With the study of doping limits (r2SCAN+rVV10, against HSE06's band edges), we obtain for TlGe3SbTe5 in R3m an E_CBM − E_pin for n-type doping of 0.59 eV and an E_pin(p-type) − E_VBM of -0.17 eV. Calculations on the Zr₂Fe₃Si(20-23) surface in P6₃/mmc, No. 194 with r2SCAN meta-GGA yield a specific surface energy of 2.4 J m-2. With r2SCAN meta-GGA, we obtain for the ScTi₇Ta₈C₁₆(3 0 -2) surface in P-1, No. 2 a specific surface energy of 1.7 J m-2. Calculations on Ti₂FeIrSb₂ in I-42d, No. 122 with r2SCAN meta-GGA yield a largest atomic magnetic moment of 1.86 Bohr magnetons, a saturation magnetisation μ_0M_s of 0.10 T, an absolute DOS spin polarization at E_F of 97 % and an energy advantage of parallel spin alignment over the best alternative arrangement of 10 meV per magnetic atom. Calculations on MgZn3Te4 in I-42m with HSE06 hybrid DFT yield a computed minimum direct energy gap of 2.35 eV, a density ρ of 5.03 g/cm3 and an energy above the convex hull of competing phases of 11 meV per atom. In the lab, MgZn3Te4 (alloy, F-43m) shows a band gap of 2.4 eV (UV-vis-NIR transmittance). Calculations on DyGaO₃ in Pnma, No. 62 with the study of doping limits (r2SCAN, against HSE06's band edges) yield an E_CBM − E_pin for n-type doping of 1.20 eV and an E_pin(p-type) − E_VBM of 1.09 eV. Calculations on a neutral Se vacancy defect in ZnInAsSe in Pca2₁, No. 29 (under selenium-rich conditions) with r2SCAN meta-GGA yield a formation energy E_f of 3.4 eV. With r2SCAN meta-GGA, we obtain for eta-Mo₃Mn₃C a bulk modulus B_0 of 182 GPa.